DFT results

MgZn3O4 in Cm, (100) in-plane biaxial strain of -2.4%; r2SCAN; volume: 11.5 Å³/atom
MgZnO2 in R-3m, under uniaxial strain of +1.5% in the [11-20] direction; r2SCAN; strain energy E_s: 1.693 meV atom⁻¹; tension-positive uniaxial stress: 3.751 GPa
PbAl2ZrO6 in P4/mmm, at 8 GPa; PBEsol; volume: 9.8 Å³/atom
β-brass (CuZn) in Pm-3m, -3.6% biaxial strain in the (110) plane; SevenNet-l3i5 (machine-learned potential); strain energy E_s: 18.63 meV atom⁻¹; average in-plane stress (tensile positive): -7.149 GPa
Al6P2As3Sb in Cm; PBE; harmonic mean of the directional hole effective masses: 0.292 m0
3R-CuRhO2, under uniaxial strain of +0.8% in the [1-100] direction; PBEsol; volume: 11.8 Å³/atom [expt.: unstrained CuRhO2 (R-3m): volume 11.71 Å³/atom (diffraction)]
aluminum nitride, two-dimensional (2D) nanosheet, under an in-plane biaxial strain of -1.6%; PBE; strain energy E_s: 15.63 meV atom⁻¹; avg. in-plane σ_2D (tension > 0): -3.654 N/m
Ge2STe in Pm, (001) in-plane biaxial strain of +0.8%; PBE (remark: without LO-TO splitting); highest phonon wavenumber at q = 0 (without LO–TO splitting): 260 cm^-1
MgGa2Sb2 in R-3m; PBE; D_calc: 5.019 g cm⁻³; average nearest-neighbor distance: 2.710 Å; a-axis lattice constant: 4.271 Å; c-axis lattice parameter: 25.58 Å; average distance from the Sb site to its 6 nearest neighbors: 2.903 Å
RuCo2NiSi8 in R3m, under uniaxial strain of -3% in the [11-20] direction; r2SCAN; mean lateral strain ε_lat: 1.133 %
Co2ZrSi2 in I4/mmm, under uniaxial strain of -2.25% in the [110] direction; LDA; DOS near E_F (about ±0.2 eV): 0.471 states/eV per atom; strain energy E_s: 7.166 meV atom⁻¹; tension-positive uniaxial stress: -8.445 GPa
ZrSe2, sheet; PET-OMat-S+D3(BJ) (machine-learned potential); ΔH_f: -1.23 eV per atom
Cd7SSe3Te3 in Cm; vdW-DF-cx; computed band gap: 0.00 eV
HfZr6CN6 in Cm, under biaxial strain of +1.5% in the (100) plane, other dimensions fixed; PET-MAD-S 1.6 (machine-learned potential); strain energy E_s: 8.771 meV atom⁻¹; average in-plane stress (tensile positive): 7.420 GPa
Bi2RuFeO6 in R3, under uniaxial strain of +1.2% in the [0001] direction; PBEsol; a-axis lattice constant: 5.603 Å; c-axis lattice parameter: 13.45 Å; D_calc: 9.142 g cm⁻³; average nearest-neighbor distance: 2.068 Å; minimum distance from Ru to its nearest neighbors: 2.020 Å; maximum first-shell bond length around ruthenium: 2.026 Å
anatase iridium oxide; r2SCAN+D3(BJ); ΔH_f: -0.62 eV per atom [expt.: IrO2 (tetragonal, P42/mnm): formation enthalpy -242 kJ/mol, or -0.836 eV/atom]
gallium arsenide, using the GaP cell parameters; PBE0; computed E_g (direct): 2.924 eV [expt.: unstrained GaAs (sphalerite, F-43m): band gap 1.43 eV (at Γ)]
CrMoN2 in P-3m1, -2.25% biaxial strain in the (11-20) plane, other dimensions held; PBE (remark: doubtful); DOS near E_F (about ±0.2 eV): 0.642 states/eV per atom; average Fermi velocity: 4.524 10⁵ m/s; strain energy E_s: 27.52 meV atom⁻¹; average in-plane stress (tensile positive): -22.36 GPa
Ga5AlN6 in P3m1, (10-10) in-plane biaxial strain of -2.4%; PBE; volume: 11.2 Å³/atom
zinc-blende boron phosphide in F-43m, under biaxial strain of +2.25% in the (001) plane, other dimensions fixed; GFN1-xTB (tight binding) (remark: without LO-TO splitting); highest phonon wavenumber at q = 0 (without LO–TO splitting): 747 cm^-1 [expt.: unstrained BP (zinc blende, F-43m): highest zone-centre phonon 794 cm⁻¹ (300 K, Raman scattering)]
rutile HfO2 in P42/mnm, +1.6% biaxial strain in the (001) plane, other dimensions held; HSE06@PBE; computed E_g (direct): 5.722 eV [expt.: unstrained HfO2 (monoclinic, P21/c): smallest direct gap 5.61 eV (powder, 300 K, diffuse reflectance)]
Sr2SbTaO6 in I4/m; PBE; harmonic mean of the directional hole effective masses: 0.377 m0
Cs2TlBiBr6 in Fm-3m; PBE; a-axis lattice constant: 12.09 Å; D_calc: 4.350 g cm⁻³; average nearest-neighbor distance: 3.186 Å
ZrNbN2 in P4/mmm, (110) in-plane biaxial strain of -3.6%; r2SCAN; volume: 10.8 Å³/atom
Sc2GaN3 in P-3m1, (0001) in-plane biaxial strain of +2.4%; PBEsol; electron effective mass m*: 0.40 m0
D019 Ti3Sn in P6_3/mmc; PBEsol; DOS near E_F (about ±0.2 eV): 1.029 states/eV per atom; melting temperature T_m: 1788 K [expt.: melting point 1943 K (quoted from the Ti-Sn phase diagram)]
InAl3P2As2 in Pm, under biaxial strain of +2.4% in the (001) plane, other dimensions fixed; PBE; average nearest-neighbor distance: 2.483 Å; minimum distance from Al to its nearest neighbors: 2.443 Å; maximum first-shell bond length around aluminum: 2.516 Å
FeCo7 in P4/mmm, -1% uniaxial strain along [100]; PBE; DOS near E_F (about ±0.2 eV): 1.073 states/eV per atom; spin polarization near E_F: -64.69 %; highest spin moment of any atom: 2.569 μ_B
HfZrTiN3 in P3m1, (0001) in-plane biaxial strain of -0.5%; WC; computed band gap: 0.00 eV
BiSbS3 in C2/m, using the BiSbSe3 cell parameters; rVV10 (remark: doubtful); harmonic mean of the directional hole effective masses: 2.266 m0
manganese(II) sulfide in P6_3/mmc, pressure: 2 GPa; r2SCAN; DOS near E_F (about ±0.2 eV): 0.693 states/eV per atom; average Fermi velocity: 2.982 10⁵ m/s; spin polarization near E_F: -19.05 %; highest spin moment of any atom: 2.768 μ_B [expt.: MnS (α, Fm-3m) at ambient pressure: ordered moment 5 μB (for Mn, low temperature, neutron diffraction)]
Mg3Cu3As4 in P-43m; PET-OMAD-S (machine-learned potential); ΔH_f: -0.13 eV per atom